Calculated properties

| formula | symmetry | case | method | volume [Å³/atom] | expt. |
|---|---|---|---|---|---|
| Ga5SbAs4 | R3m | - | GFN1-xTB (tight binding) | 25 | - |
| HfGeO4 | P-4m2 | external pressure of 5 GPa | MACE-MPA-0 (machine-learned potential) | 10 | HfGeO4 (I41/a) at ambient pressure: volume 10.34 Å³/atom (diffraction) |
| Ga2AlAs3 | Cc | - | DFT-PBE | 24 | - |
| CsCl-type CsI | Pm-3m | - | SCAN | 49 | volume 47.62 Å³/atom (diffraction) |